With hybrid DFT (HSE06), we obtain for SrLaNI2 (Ima2) a calculated band gap of 3.02 eV.
Calculations on CsAg2I3 (P-4m2) with hybrid DFT (HSE06) yield a calculated band gap of 3.07 eV.
With r2SCAN+rVV10, we obtain for Cs3CuO3 (C2/m) a calculated band gap of 0.25 eV.
Calculations on CsLiF2 (C2/c) with hybrid DFT (HSE06) yield a calculated band gap of 8.56 eV.
Calculations on Na2MgC4 (P-4m2) with DD-r2SCANH yield a calculated band gap of 7.48 eV.
Calculations on CuNbI6 (P1) with hybrid DFT (HSE06) yield a calculated band gap of 0.76 eV.
With HSE06 with spin-orbit coupling, we obtain for Cs2CuAuCl6 (I4/mmm) a calculated band gap of 0.88 eV.
With hybrid DFT (HSE06), we obtain for RbTlBr3 (P-1) a calculated band gap of 2.83 eV.
Calculations on RuOCl2F (P42/mnm) with DFT (r2SCAN) yield a calculated band gap of 0.60 eV.
Calculations on NiMn8Cl18 (P-3m1) with r2SCAN+U yield a calculated band gap of 2.39 eV.
Calculations on BeWN2 (R3m) with r2SCANh yield a calculated band gap of 1.90 eV.
With an optimally tuned hybrid, we obtain for K2NiCl6 (Fm-3m) a calculated band gap of 2.35 eV.
Calculations on AgAu3O4 (P-1) with hybrid DFT (HSE06) yield a calculated band gap of 1.34 eV.
With hybrid DFT (HSE06), we obtain for LiBeVO4 (I-4) a calculated band gap of 5.29 eV.
Calculations on BaBiF6 (P1) with GW (G0W0@HSE06) yield a calculated band gap of 4.48 eV.
As measured, Sr2InTaO6 (P21/c) has a band gap of 3.84 eV (powder, diffuse reflectance). Calculations on double perovskite Sr2InTaO6 with DFT (r2SCAN) yield a calculated band gap of 4.80 eV.